Within r2SCAN meta-GGA, magnesiocoulsonite (MgV$_{2}$O$_{4}$) (uniaxial [001] strain of +0.8%) (remark: not the ground state) is found to have a volume of 10.6 Å³ per atom. In experiments on unstrained MgV2O4 (Fd-3m), the volume is 10.66 Å³/atom (diffraction).
Within AM05, CdZn5S4Te2 [Cm] is found to have a volume of 23.5 Å³ per atom.
KAlSe$_{2}$O$_{8}$ [C2/m] was studied in DFT (PBEsol), where its volume equals 14.4 Å³ per atom.
La$_{2}$ZrScGe$_{2}$ [Immm] was studied in r2SCAN meta-GGA, where its volume equals 25.8 Å³ per atom.
AlScGa [P6$_{3}$/mmc] was studied in DFT (PBEsol), where its volume equals 17.6 Å³ per atom.
Within HSE06 hybrid DFT, Zr$_{4}$Si$_{3}$GeTe$_{2}$Se$_{2}$ [Fmm2] is found to have a volume of 20.4 Å³ per atom.
TaPt4 [I4/m] was studied in HSE06 hybrid DFT, where its volume equals 15.5 Å³ per atom.
Within HSE06 hybrid DFT, AuGeBi [P3m1] is found to have a volume of 24.4 Å³ per atom.
V$_{2}$WRu [Fm-3m] (at 3 GPa) was studied in DFT (PBEsol), where its volume equals 13.5 Å³ per atom.
Within DFT (PBEsol), Ti2PdSb3 [P-4m2] is found to have a volume of 19.7 Å³ per atom.
Within r2SCAN meta-GGA, CsRbTl$_{2}$Hg$_{2}$S$_{4}$ [P2] ((001) plane strained biaxially by +0.5%) is found to have a volume of 35.3 Å³ per atom.
platinous sulfide [P4$_{2}$/m] ((001) plane strained biaxially by +1.5%) was studied in SevenNet-l3i5 (machine-learned potential), where its volume equals 17.8 Å³ per atom. Measurements on unstrained PtS (P42/mmc) find a volume of 18.36 Å³/atom (diffraction).
Within PET-OMAD-S (machine-learned potential), HfV$_{2}$TaC$_{4}$ [Pmm2] is found to have a volume of 10.2 Å³ per atom.
Within SevenNet-l3i5 (machine-learned potential), In$_{3}$AlSb$_{2}$As$_{2}$ [C2] (at 1 GPa) is found to have a volume of 30.6 Å³ per atom.
Sr$_{2}$Au$_{2}$CoO$_{2}$S$_{2}$ [I4/mmm] was studied in HSE06 hybrid DFT (remark: doubtful), where its volume equals 17.2 Å³ per atom.
Within PBEsol+D3(BJ), InAl$_{2}$As$_{2}$Sb [P3m1] is found to have a volume of 25.8 Å³ per atom.
MgPtPdSi [F-43m] was studied in SevenNet-l3i5 (machine-learned potential), where its volume equals 15.0 Å³ per atom.
Within BLYP+D3, Ba$_{2}$BiSbO$_{6}$ [C2/m] (uniaxial [100] strain of +1%) is found to have a volume of 17.1 Å³ per atom. Measurements on unstrained Ba2BiSbO6 (C2/m) find a volume of 15.54 Å³/atom (diffraction).
Au$_{2}$S$_{2}$IBr [P1] was studied in PET-MAD-S 1.6+D3(BJ) (machine-learned potential), where its volume equals 27.1 Å³ per atom.
silicon(IV) bromide [I-43m] was studied in r2SCAN+D3(BJ), where its volume equals 39.0 Å³ per atom. In the lab, SiBr4 (P21/c) shows a volume of 33.91 Å³/atom (147 K, diffraction).
nickel ditelluride [Pnnm] was studied in DFT (PBEsol), where its volume equals 21.9 Å³ per atom. When NiTe2 (P-3m1) is measured, the volume is 22.94 Å³/atom (diffraction).
ZnAt$_{2}$ [P-3m1] was studied in DFT-LDA, where its volume equals 32.4 Å³ per atom.
Within HSE06 hybrid DFT, Mg$_{6}$AlSn [Amm2] is found to have a volume of 22.0 Å³ per atom.
Y4Se3SCl4 [Fmm2] was studied in rVV10, where its volume equals 28.3 Å³ per atom.
InGa$_{3}$As$_{3}$Sb [P3m1] was studied in HSE06 hybrid DFT, where its volume equals 25.8 Å³ per atom.
cubic indium monophosphide [F-43m] was studied in MACE-MPA-0 (machine-learned potential), where its volume equals 26.7 Å³ per atom. Experimentally, InP (F-43m) has a volume of 25.27 Å³/atom (diffraction).
Within Stillinger-Weber (force field), Cd$_{2}$Hg$_{4}$Se$_{5}$S [Cm] is found to have a volume of 27.5 Å³ per atom.
Within HSE06 hybrid DFT, BaPdPbSi$_{2}$ [I4mm] is found to have a volume of 23.1 Å³ per atom.
Ti$_{2}$Os$_{3}$P$_{2}$ [R3m] was studied in PET-OMat-S (machine-learned potential), where its volume equals 14.8 Å³ per atom.
CaMg2Ag2 [I4/mmm] (+2% biaxial strain in the (100) plane) was studied in DFT (PBEsol), where its volume equals 22.9 Å³ per atom.
AuCdCuZn [F-43m] was studied in PET-OMat-S (machine-learned potential), where its volume equals 16.2 Å³ per atom.
Within r2SCAN meta-GGA, LiCdAs [P6$_{3}$mc] is found to have a volume of 20.7 Å³ per atom.